DFT results

At the LDA level, rhombohedral Rb2InBiI6 [R3, #146] (at 1 GPa) shows a lowest optical phonon at the zone centre (negative if imaginary) of 18.78 cm⁻¹.

According to r2SCAN, SrZnO2 [R-3m] (-1.2% biaxial strain in the (0001) plane) has an energy relative to the unstrained cell of 1.776 meV/atom and a mean in-plane stress, positive in tension of -1.135 GPa.

According to r2SCAN+D3(BJ)-ATM, Cs2K2Cd4As3P [Cm] has an electron effective mass of 0.04 electron masses.

According to rigid-ion Morse (force field), orthorhombic tridymite (silica) [C222<sub>1</sub>] (-2% biaxial strain in the (100) plane) has an energy relative to the unstrained cell of 3.316 meV/atom and a mean in-plane stress, positive in tension of -1.764 GPa.

According to PET-OMat-S (machine-learned potential), NaLi2BiCl6 [R3] has a volume of 24.5 Å³ per atom.

According to TM, KZnP [P6<sub>3</sub>/mmc] has a formation energy of -0.41 eV per atom.

According to LDA, Ba<sub>2</sub>LaTaO<sub>6</sub> [C2/m] has a computed band gap of 3.55 eV.

According to r2SCAN, MgAl<sub>2</sub>TiO<sub>6</sub> [R3] has a lowest optical phonon at the zone centre (negative if imaginary) of 248.9 cm⁻¹.

According to PBEsol, IrIn<sub>6</sub> [P4/mmm] (-3% biaxial strain in the (110) plane) has a volume of 23.0 Å³ per atom.

According to PBEsol, Cs2HgSiSe4 [I-42m] has a volume of 31.2 Å³ per atom.

At the GFN1-xTB (tight binding) level, wurtzite boron phosphide shows a volume of 12.0 Å³ per atom. In experiments on BP (F-43m), the volume is 11.77 Å³/atom (diffraction).

According to DSH, CsK<sub>2</sub>OCl [P4/mbm] (on the lattice of RbK2OCl) has a computed smallest direct gap of 3.872 eV.

According to MACE-MPA-0 (machine-learned potential), YCdInO4 [R3m] has a volume of 15.7 Å³ per atom.

According to HSE06, Mg<sub>3</sub>In<sub>2</sub>O<sub>6</sub> [R3m] has a lattice constant a of 3.421 Å, a lattice constant c of 41.40 Å, a density of 4.732 g/cm³ and a mean distance to the nearest neighbour of 1.999 Å.

At the r2SCAN level, Zr<sub>4</sub>Zn<sub>3</sub>In [P4/mmm] (on the lattice of Zr4Au3In) shows a resistivity from phonons at 300 K (in the basal plane) of 34.50 μΩ cm, a resistivity from phonons at 300 K (along c) of 66.70 μΩ cm, an electron-phonon coupling constant λ of 0.646 and an electrons' mean free path at 300 K of 3.802 nm.

According to PBEsol, CsRbLi<sub>2</sub>S<sub>2</sub> [P4mm] has a bulk modulus of 24 GPa.

According to r2SCAN, Zr2TiAuN [P4/mmm] has a magnetic moment of 0.21 μB per atom.

At the r2SCAN level, wurtzite cadmium sulfide (+0.5% biaxial strain in the (11-20) plane) shows a computed smallest direct gap of 1.579 eV. Experiment gives unstrained CdS (P63mc) a band gap of 2.4 eV (bulk).

At the HSE06 level, Si<sub>4</sub>C<sub>3</sub>Ge [Pmm2] (+2% biaxial strain in the (001) plane, other dimensions held) shows a density of states within about 0.2 eV of the Fermi level of 0.077 states/eV per atom and a mean in-plane stress, positive in tension of 7.525 GPa.

According to AM05, CrB-type YGe [Cmcm] (-3.6% uniaxial strain along [100]) has a volume of 21.8 Å³ per atom.

At the PBEsol level, Hf3TiC4 [Pm-3m] shows a Poisson's ratio (Hill average) of 0.198, a longitudinal speed of sound in a polycrystal of 6.690 km/s, a transverse speed of sound in a polycrystal of 4.106 km/s and an elastic Debye temperature of 594.2 K.

According to HSE06, ScIr<sub>2</sub>Pb [Fm-3m] has a density of states within about 0.2 eV of the Fermi level of 0.227 states/eV per atom, a spin polarisation near the Fermi level of 88.72 % and a largest spin moment on one atom of 0.585 μB.

According to PBEsol, Cd<sub>2</sub>HfO<sub>4</sub> [C2/m] has a static dielectric constant of 21.8.

According to LDA, Sr<sub>2</sub>AuAg [P4/mmm] has a density of states within about 0.2 eV of the Fermi level of 0.654 states/eV per atom and a mean Fermi velocity of 5.592 10⁵ m/s.

According to PBEsol, MgZnPtO<sub>4</sub> [Imma] (remark: doubtful) has a mean electronic relative permittivity of 5.283 and a long-wavelength refractive index (mean over directions) of 2.299.

At the HSE06 level, FeCoAl<sub>2</sub> [Fm-3m] (at 5 GPa) shows a density of states within about 0.2 eV of the Fermi level of 0.247 states/eV per atom and a mean Fermi velocity of 7.868 10⁵ m/s.

At the PBEsol level, scandium(III) selenide (Sc<sub>2</sub>Se<sub>3</sub>) [R-3] shows a formation energy of -1.71 eV per atom.

At the optB88-vdW level, strontium nitride (Sr<sub>3</sub>N<sub>2</sub>) [C2/m] (remark: doubtful: it includes the strain energy of another functional's geometry) shows a formation energy of -0.75 eV per atom. When Sr3N2 (phase not stated) is measured, the formation enthalpy is -93.4 kcal/mol (298 K).

At the PET-OMAD-S+D3(BJ) (machine-learned potential) level, Cd7S6Se [R3m] (remark: without LO-TO splitting) shows a highest zone-center phonon of 305 cm⁻¹.

According to r2SCAN, Ba<sub>4</sub>Cd<sub>2</sub>Sb<sub>3</sub>P [Cm] has a computed smallest direct gap of 0.880 eV.

At the HSE06 level, RbAcSe<sub>2</sub> [P6<sub>3</sub>/mmc] (on the lattice of RbAcTe2) (remark: without LO-TO splitting) shows a highest zone-center phonon of 146 cm⁻¹.

According to r2SCAN+rVV10, BaCdO<sub>2</sub> [P3<sub>1</sub>21] has a formation energy of -2.03 eV per atom.